Computed values

Formula  Space group  Case  Functional  Remark  Result  experimental value
ScZrZnCd  I4/mmm  -  WC  -  density of states within about 0.2 eV of the Fermi level 1.005 states/eV per atom  -
CuAgS₄O₁₀  P1̄  in the CuAgSe₄O₁₀ lattice  MACE-MPA-0+D3(BJ) (machine-learned potential)  without LO-TO splitting  highest zone-center phonon frequency 938 cm⁻¹  -
paraelectric BaAl₂O₄  -  under uniaxial strain of +1.5% in the [11̄00] direction, other dimensions fixed  PBEsol  -  calculated smallest direct gap 4.071 eV  BaAl2O4 (P63): optical gap = 6.5 eV (roughly, at 10 K, by ultraviolet excitation spectroscopy, on a powder)
LaTaSe₄  Cmc2₁  -  MACE-MPA-0 (machine-learned potential)  -  formation energy -1.1 eV per atom  -
CsAgCdSe2  Cmme  -  PBEsol  -  static dielectric constant 11  -
4H-SiC  P63mc  at 10 GPa  PET-OMAD-S (machine-learned potential)  -  mean lattice thermal conductivity at 300 K 569.6 W/(m K); lattice thermal conductivity across the c axis at 300 K 616.3 W/(m K); lattice thermal conductivity along the c axis at 300 K 476.4 W/(m K); mean lattice thermal conductivity at 300 K with a single isotope of each element 652.4 W/(m K)  SiC (4H, P63mc) at ambient pressure: thermal conductivity = 4.9 W/(cm K) (300 K), thermal conductivity = 471 W/(m K) (single crystal, in the basal plane, 300 K, semi-insulating), thermal conductivity = 345 W/(m K) (single crystal, along c, 300 K, semi-insulating)
Ca₃YAl₈  P3m1  -  PBEsol  -  formation energy -0.4 eV per atom  -
In3Ga3As4Bi2  P3m1  -  vdW-DF-cx  -  density of states within about 0.4 eV of the Fermi level 0.123 states/eV per atom  -